When Ga6AlInAs7Sb [Cm] (-1.5% uniaxial strain along [001]) is calculated with DFT-r2SCAN, the lattice constant a is 13.45 Å, the lattice constant b is 8.198 Å, the lattice constant c is 6.953 Å, the density is 5.228 g/cm³, the mean distance to the nearest neighbour is 2.468 Å and the shortest distance from Sb to its first shell of neighbours is 2.586 Å.
We ran PBEsol+SOC on hexagonal U3RuRh2Sn3 [No. 174] (+1.5% biaxial strain parallel to (0001), zero out-of-plane strain) and found that its net magnetic moment is 0.53 μB per atom.
When Sr7Bi3O2 [I4/mmm] is calculated with DFT-PBEsol, the density of states within about 0.4 eV of the Fermi level is 0.412 states/eV per atom, the shear modulus (Hill average) is 19.34 GPa, the Young's modulus (Hill average) is 49.30 GPa, the elastic constant C11 is 72.56 GPa, the elastic constant C12 is 30.13 GPa and the elastic constant C13 is 28.94 GPa.
We ran DFT-PBEsol on orthorhombic Ru2Pt4CoCu [No. 21] (remark: without LO-TO splitting) and found that its highest zone-center phonon frequency is 241 cm⁻¹.
When GaAlO3 [Pnma] is calculated with DFT-r2SCAN, the onset of strong absorption (10 per μm) is 4.884 eV, the reflectance at 589 nm is 10.35 %, the refractive index at 589 nm is 1.948, the extinction coefficient at 589 nm is 0.000, the refractive index at 193 nm is 2.186 and the extinction coefficient at 193 nm is 0.346.
When rock-salt GaAs [Fm-3m] (on the lattice of GaP) is calculated with PET-MAD-S 1.6 (machine-learned potential), the longitudinal speed of sound in a polycrystal is 5.492 km/s, the transverse speed of sound in a polycrystal is 2.709 km/s and the elastic Debye temperature is 354.4 K. When unstrained GaAs (F-43m) is measured, the longitudinal speed of sound is 5.24 km/s and the transverse speed of sound is 3.35 km/s (300 K). When unstrained GaAs (cubic, F-43m) is measured, the Debye temperature is 344 K.
We ran LAK on bcc Ta (under biaxial strain of -0.5% in the (111) plane) and found that its volume is 18.9 Å³ per atom. In experiments on unstrained Ta (Im-3m), the volume is 18.06 Å³/atom (diffraction).
When triclinic C5H5N3O [No. 2] (at 6 GPa) is calculated with HSE06+D3(BJ), the computed smallest direct gap is 3.483 eV.